DFT results

Co2NiPt3Si6 in Pm by DFT-PBEsol -> V/N 12.7 Å^3/atom
wurtzite-stannite Ag2ZnGeS4 by DFT-PBEsol -> V/N 20.8 Å^3/atom
PdNi in #156 by DFT-PBEsol -> V/N 12.7 Å^3/atom
barium bismuth oxyborate (BaBiBO4) in #12 by r2SCAN+D3(BJ)-ATM -> V/N 15.4 Å^3/atom
RbHS in R3m by r2SCAN+D3(BJ) -> V/N 25.7 Å^3/atom
Sc4PdAg3 in #123 by DFT (r2SCAN) -> V/N 19.4 Å^3/atom
Co2Pd in #189 by CHGNet 0.3.0 (machine-learned potential) -> V/N 12.6 Å^3/atom
La2Rh5B4 in #69 by DFT-PBEsol -> V/N 13.9 Å^3/atom; vs experiment: volume = 14.17 Å³/atom (diffraction)
CeNiAl4 in #63 by hybrid DFT (HSE06) -> V/N 17.2 Å^3/atom; vs experiment: volume = 18.17 Å³/atom (diffraction)
lanthanum sulfide (La2S3) in #167 by B3LYP -> V/N 30.8 Å^3/atom; vs experiment: La2S3 (Pnma): volume = 25.78 Å³/atom (diffraction)
Ti2Pt in #139 by DFT-PBEsol -> V/N 15.5 Å^3/atom
Fe4Ni in #166 by MACE-MPA-0 (machine-learned potential) -> V/N 11.8 Å^3/atom
Rb5CuO2Te in #123 by DFT-PBEsol -> V/N 32.0 Å^3/atom
YZn2Ga2 in #139 by DFT (r2SCAN) -> V/N 17.9 Å^3/atom
ilmenite-type ZnGeO3 in R-3 by SevenNet-0 (machine-learned potential) -> V/N 10.4 Å^3/atom
MnFeS2 in #115 by rVV10 (remark: doubtful) -> V/N 18.0 Å^3/atom
Li8O2Br3Cl in Amm2 by hybrid DFT (HSE06) -> V/N 14.6 Å^3/atom
tin sesquioxide (Sn2O3) in #12 by r2SCAN+D3(BJ)-ATM -> V/N 15.9 Å^3/atom
L12 TiPd3 by DFT-PBEsol -> V/N 14.5 Å^3/atom; vs experiment: volume = 13.94 Å³/atom (diffraction)
Ag2Cu in #129 by EAM (force field) -> V/N 15.6 Å^3/atom
Ba2Au3 in #63 by DFT-PBEsol -> V/N 29.3 Å^3/atom
La2AgCu in Pmn21 by DFT-PBEsol -> V/N 25.5 Å^3/atom
ordered Cs0.375Na0.625Te in #8 by SG4 (remark: doubtful: the cells may differ in a second way, such as a distortion that only some of them made, so their differences needn't come from the stated change) -> V/N 37.2 Å^3/atom
CuCNS in #36 by hybrid DFT (HSE06) -> V/N 17.9 Å^3/atom; vs experiment: CuCNS (Pbca): volume = 16.53 Å³/atom (diffraction)
TiNb in #139 by DFT-PBEsol -> V/N 17.0 Å^3/atom
Hf2ZrC2N in P3m1 by DFT (r2SCAN) -> V/N 12.4 Å^3/atom
Mg2GaAl2 in #10 by PET-MAD-S 1.6 (machine-learned potential) (remark: doubtful) -> V/N 18.5 Å^3/atom
Mg5SSe4 in I-4 by DFT (LDA) -> V/N 25.3 Å^3/atom
Pt3Au2 in C2/m by PET-OMAD-S (machine-learned potential) -> V/N 15.7 Å^3/atom
InGa4P3As2 in #44 by hybrid DFT (HSE06) -> V/N 22.2 Å^3/atom
Ca2CuF8 in #12 by SevenNet-0+D3(BJ) (machine-learned potential) -> V/N 13.2 Å^3/atom
ilmenite-type CuVO3 in #148 by PET-OMat-S+D3(BJ) (machine-learned potential) -> V/N 10.0 Å^3/atom